Calculated properties

DD-r2SCANH predicts that M'-YTaO4 (P2/c) has a calculated widest band gap in the vicinity of the Fermi level of 6.654 eV and a calculated energy separation between the highest filled and lowest empty states of 6.654 eV. When it is measured, the optical gap is 5.1 eV (at an unstated temperature, from absorption and luminescence, on a powder). GGA-PBEsol gives the (10-11) surface of Co2Pd3 (R-3m) (film 6.9 angstroms in thickness) a work function Φ of 4.93 eV. HSE predicts that the (11-20) surface of Ti2Cr2CN3 (R-3m) (7.4 Å film) has a calculated electronic band gap of 0.00 eV. SevenNet-l3i5 (machine-learned potential) gives an O-for-N substitution in Sc2TiSnN (P4/mmm) (on 1 of 6 sublattice sites) a substitution energy E_sub of -1.82 eV. r²SCAN gives a (11-20) slab of Ta2VC2 (around 9 Å in thickness, indices relative to the ordered structure's axes) a work function Φ of 3.55 eV. r2SCAN+SOC gives the (110) surface of Ag2ZnF5 (Cmcm) (8.0 Å film) a γ_surf of 0.27 J m-2. PET-OMAD-S (machine-learned potential) predicts that Mg2Sc2Zr (I4/mmm) (remark: without LO-TO splitting) has a highest-frequency Γ mode without LO–TO splitting of 227 cm⁻¹. HISS predicts that a Hf-for-Zr substitution in ScZr2Al (P4/mmm) (on 1 of 16 sublattice sites) has an electronic density of states near the Fermi level (within about 0.4 eV) of 0.842 states/eV per atom. HSE predicts that the (100) surface of Ba2AgO4 (I4/mmm) (film 10.3 angstroms in thickness) (remark: doubtful) has a work function Φ of 4.59 eV. HSE06+D3(BJ) predicts that an isolated sheet of Ti3Se2 (I4/mmm) (2L) has a work function Φ of 4.27 eV. HSE predicts that neutral H at an interstitial site in BaPbF6 (R-3m) (supercell size: 24 atoms, reference: pure elements) has a formation energy E_f of -0.03 eV. HSE gives Ca2ZrPbO6 (R3) an elastic constant C33 of 188.8 GPa, an elastic constant C44 of 69.29 GPa, a Poisson's ratio (Voigt–Reuss–Hill average) of 0.296, a polycrystalline longitudinal elastic wave velocity vl of 6.365 km s⁻¹, a vt (polycrystal) of 3.427 km s⁻¹ and a Debye temperature from elastic wave velocities of 477.7 K. r²SCAN predicts that BaSrRhGe (R3m) has an electronic density of states near the Fermi level (within about 0.4 eV) of 0.890 states/eV per atom. HSE gives the (100) surface of MnPdP (P4/nmm) (film 7.3 angstroms in thickness) a calculated electronic band gap of 0.00 eV. HSE gives neutral antisite Ga on the Mg sublattice in MgLaCuGa (F-43m) (supercell size: 32 atoms, reference: pure elements) (remark: doubtful: it includes the strain energy of another functional's geometry) a formation energy E_f of 0.16 eV. HSE gives the (100) surface of ordered Mg0.5Cd0.5S (P-4m2) (film 6.1 angstroms in thickness) a calculated electronic band gap of 3.19 eV. MS1 gives Bi5Sb3S12 (Pm) (remark: doubtful: it includes the strain energy of another functional's geometry) a formation energy of -0.25 eV per atom. PET-OMat-S (machine-learned potential) gives the (111) surface of Hf6Al2N (Fm-3m) (film 5.0 angstroms in thickness) a γ_surf of 1.61 J m-2. GGA-PBEsol predicts that a Gd-for-Y substitution in Y2NbIr3 (P63/mmc) (on 1 of 12 sublattice sites) has an electronic density of states near the Fermi level (within about 0.4 eV) of 0.688 states/eV per atom, a DOS spin polarization near EF of -0.58 %, a net spin magnetisation per cell of 7.011 Bohr magnetons and a largest atomic spin magnetic moment of 6.984 Bohr magnetons. optB88-vdW gives ordered Al0.5Ga0.5P0.25As0.5Sb0.25 (P1) a direction-averaged hole mass mh (harmonic mean) of 0.143 m₀ and an excess enthalpy over a mechanical mixture of I-4 Ga4PAs2Sb and I-4 Al4PAs2Sb of 3.871 meV per atom. HSE06+D3(BJ) predicts that a neutral Sn vacancy (site 1 of 2) in Sn2WMoS8 (P3m1) (36-atom cell) has a calculated energy separation between the highest filled and lowest empty states of 0.000 eV. DFT-LDA predicts that the (001) surface of WPd4 (I4/m) (film 3.8 angstroms in thickness) has an electronic density of states near the Fermi level (within about 0.2 eV) of 1.056 states/eV per atom. EAM (force field) gives TiMoCu (P4/nmm) (remark: without LO-TO splitting) a highest-frequency Γ mode without LO–TO splitting of 260 cm⁻¹. r²SCAN predicts that a (110) slab of TiCoNiCu (roughly 8 Å in thickness, outermost Cu sites occupied by Mo) (remark: doubtful: the cells may be in different spin or electronic states, so their differences needn't come from the stated change) has a work function Φ of 4.29 eV. AM05 predicts that a neutral vacant As site (site 3 of 3) in ordered In0.2Al0.8P0.4As0.6 (Cm) (30-site supercell) (remark: doubtful) has a net spin magnetisation per cell of 0.001 Bohr magnetons and a largest atomic spin magnetic moment of 0.000 Bohr magnetons. r²SCAN predicts that In substituting for V (site 1 of 2) in V4GaSiN2 (P-6m2) (1 in 16) has a substitution energy E_sub of 4.31 eV. MACE-MPA-0 (machine-learned potential) gives the (001) surface of Fe2IrRh6 (C2/m) (film 19.3 angstroms in thickness) a γ_surf of 2.08 J m-2. DFT-LDA predicts that a Mn-for-Al substitution (site 2 of 2) in D022 VAl3 (on 1 of 27 sublattice sites) has an electronic density of states near the Fermi level (within about 0.4 eV) of 0.425 states/eV per atom, a DOS spin polarization near EF of 2.21 %, a net spin magnetisation per cell of 3.796 Bohr magnetons and a largest atomic spin magnetic moment of 2.782 Bohr magnetons. GGA-PBEsol predicts that neutral antisite Al on the Ti sublattice in TiMo5PtAl (Pmm2) (supercell size: 32 atoms, reference: pure elements) has a formation energy E_f of 0.59 eV. r2SCAN+SOC predicts that a neutral vacant Ir site (site 2 of 3) in Sc2Ir5B4 (Fmmm) (supercell size: 33 atoms, reference: pure elements) (remark: doubtful: it includes the strain energy of another functional's geometry) has a formation energy E_f of 2.45 eV. HSE12s gives the (001) surface of GdVO4 (I41/a) (5.6 Å film) an ionisation energy of 8.55 eV. r²SCAN gives an Au-for-Zn substitution (site 2 of 5) in Ca2Zn7Ga (P-4m2) (14.3% Au substitution) (remark: doubtful: the k-mesh, or the interpolation on it, may be too coarse) a lattice parameter a of 4.191 angstrom and a cell length c of 10.74 angstrom.